Computed values

- Cu3Au-type PtNi3: DFT-PBE electronic DOS in a window of about ±0.2 eV centered on the Fermi energy 1.563 states/eV per atom, spin polarization near EF -73.62 %, largest local spin magnetic moment μ_spin 0.732 μ_B
- B20 RuGe: PW91 (remark: doubtful: the gap is so narrow that the bands may be crossed or inverted) calculated smallest direct gap 0.228 eV; vs experimental value: band gap 0.15 eV (B20 cubic, ceramic, electrical resistivity)
- rhombohedral AlBN2 (R3m), P = 5 GPa: SCAN calculated smallest direct gap 4.548 eV
- hexagonal MoHfN2 (P-6m2): DFT-r2SCAN (remark: doubtful: it includes the strain energy of another functional's geometry) formation energy per atom -1.10 eV atom⁻¹
- hcp osmium, P = 5 GPa: DFT-PBEsol volume per atom 13.8 Å³ per atom; vs experimental value: Os (P63/mmc) at ambient pressure: volume 13.98 Å³/atom (diffraction)
- tetragonal ordered Hf0.5Zr0.5GeO4 (I-4m2): DFT-r2SCAN directionally averaged hole effective mass (harmonic mean) 2.371 mₑ
- orthorhombic SnCsBr2I (Amm2), uniaxial [001] strain of +1%: PBE+D3(BJ) energy relative to the unstrained structure 0.324 meV atom⁻¹, axial stress under uniaxial loading (tensile positive) 0.238 GPa
- face-centered cubic palladium: DFT (LDA) (remark: doubtful) electronic DOS in a window of about ±0.4 eV centered on the Fermi energy 1.583 states/eV per atom